Computed values

GaAuScY in #215 by DFT-HSE06 => theoretical band gap Eg 0.00 eV
2H-SiC, starting prototype: wurtzite by DFT-PBE => ρ 3.155 g/cm³, mean nearest-neighbour distance 1.896 Å, cell length a 3.097 Å, c 5.083 Å, minimum Si–neighbor distance d_min 1.896 Å; vs observed: density = 3.2 g/cm³ (2H wurtzite, single crystal, X-ray density, X-ray diffraction), a = 3.08, c = 5.05 Å (2H (wurtzite))
ordered GaP0.25As0.75 in #156, at 6 gigapascals by DFT-PBE => volume change -7.490 %
Zn3Pt3Ge2 in #160 by DFT-PBEsol => ρ 11.87 g/cm³, mean nearest-neighbour distance 2.491 Å, cell length a 4.164 Å, c 25.91 Å, mean first-shell distance ⟨R⟩ for the Ge site 2.743 Å
AlGa2PAs2 in #156 by DFT-PBE => heat of formation -0.43 eV per atom
rhombohedral BiFeO3 in R3c, -2.25% biaxial strain in the (0001) plane by DFT-HSE06 => theoretical minimum vertical band gap 3.430 eV, maximum local spin moment 4.117 Bohr magnetons; vs observed: unstrained BiFeO3 (rhombohedrally distorted perovskite, R3c): ordered moment = 4.11 μB (single crystal, for Fe)
CuNd2O4 in #139, -1.5% isotropic strain within the (001) plane by DFT-r2SCAN => volume per atom 12.9 Å3/atom; vs observed: unstrained CuNd2O4 (I4/mmm): volume = 13.45 Å³/atom (20 K, diffraction)
Pt2CoFeB4 in #6, -0.8% isotropic strain within the (100) plane by DFT-PBE (remark: doubtful: the average over energy may be far from the value at the Fermi level itself, and can even change the other way) => density of states within about 0.2 eV of the Fermi energy 0.232 states/eV per atom
TiHfN in #65, +1.2% axial strain in the [010] direction by rev-vdW-DF2 => theoretical band gap Eg 0.00 eV
Al3TiHfC4 in #187 by PET-OMat-S (machine-learned potential) (remark: without LO-TO splitting) => highest optical phonon frequency at Γ 836 cm^-1
W2Se3Te in Pmn21 by DFT (LDA) (remark: doubtful) => electron band mass 0.42 mₑ
Hf3Ti2Zr2Si5 in #5, at 6 gigapascals by PW91 => density of states within about 0.4 eV of the Fermi energy 0.686 states/eV per atom
zinc-blende FeN, (001) plane strained biaxially by +1.5%, remaining dimensions unchanged by DFT-PBE => lowest optical phonon frequency at Γ (imaginary shown as negative) 599.2 cm^-1
zinc-blende BP in #216, -1.5% axial strain in the [111] direction by DFT-r2SCAN (remark: without LO-TO splitting) => highest optical phonon frequency at Γ 841 cm^-1; vs observed: unstrained BP (zinc blende, F-43m): highest zone-centre phonon = 794 cm⁻¹ (300 K, Raman scattering)
Ni3Pd2RuSi3 in #38, +3% isotropic strain within the (001) plane by DFT-PBEsol => density of states within about 0.2 eV of the Fermi energy 0.519 states/eV per atom, elastic strain energy 17.32 meV per atom, mean biaxial stress (tension positive) 7.162 GPa
ordered Mg0.6Zn0.4O in #166, -1.5% axial strain in the [0001] direction by DFT (LDA) => hole effective mass mh* harmonically averaged over directions 1.174 mₑ